{"formula": "SrAg2GeS4", "sg": "Pmn21", "case": "-1.5% biaxial strain in the (100) plane", "xc": "DFT (PBEsol)", "average volume per atom [Å³/atom]": 23.1}
{"formula": "IrLaO6Sb", "sg": "P312, #149", "xc": "MACE-MPA-0 (machine-learned potential)", "average volume per atom [Å³/atom]": 14.2}
{"formula": "AgMgY2", "sg": "Ima2, #46", "xc": "PET-OMAD-S (machine-learned potential)", "remark": "doubtful: it relaxed to a cell whose proportions differ from the given one's by over 8%", "average volume per atom [Å³/atom]": 24.6}
{"formula": "Ag4TeS5", "sg": "I4/m", "xc": "CHGNet 0.3.0 (machine-learned potential)", "average volume per atom [Å³/atom]": 20.3}
{"formula": "CScTeY", "sg": "P6_3mc, #186", "xc": "PET-OMAD-S (machine-learned potential)", "average volume per atom [Å³/atom]": 19.6}
{"formula": "MAX-phase InNZr2", "xc": "r2SCAN+rVV10", "average volume per atom [Å³/atom]": 17.3}
{"formula": "rock-salt zinc(II) sulfide", "sg": "Fm-3m, #225", "case": "-0.8% equibiaxial strain in (001)", "xc": "DFT (PBEsol)", "average volume per atom [Å³/atom]": 15.7, "lab value": "unstrained ZnS (16-layer polytype, P63mc): volume 19.78 Å³/atom (diffraction)"}
{"formula": "ordered In0.8Al0.2P0.8Sb0.2", "sg": "Imm2, #44", "xc": "DFT (PBEsol)", "average volume per atom [Å³/atom]": 25.9}
{"formula": "GeSe3Sn2", "sg": "C2/m, #12", "case": "ordered C2/m structure", "xc": "r2SCAN meta-GGA", "average volume per atom [Å³/atom]": 25.6}
{"formula": "B2Ta3", "sg": "P4/mbm, #127", "case": "uniaxially strained by +0.5% along [100]", "xc": "MACE-MPA-0 (machine-learned potential)", "average volume per atom [Å³/atom]": 12.7}
{"formula": "CGe3Si2", "sg": "Cm, #8", "case": "under 3 GPa pressure", "xc": "GFN1-xTB (tight binding)", "average volume per atom [Å³/atom]": 18.3}
{"formula": "IrMo2NiSi2", "sg": "F-43m, #216", "case": "under 4 GPa pressure", "xc": "r2SCAN meta-GGA", "average volume per atom [Å³/atom]": 15.1}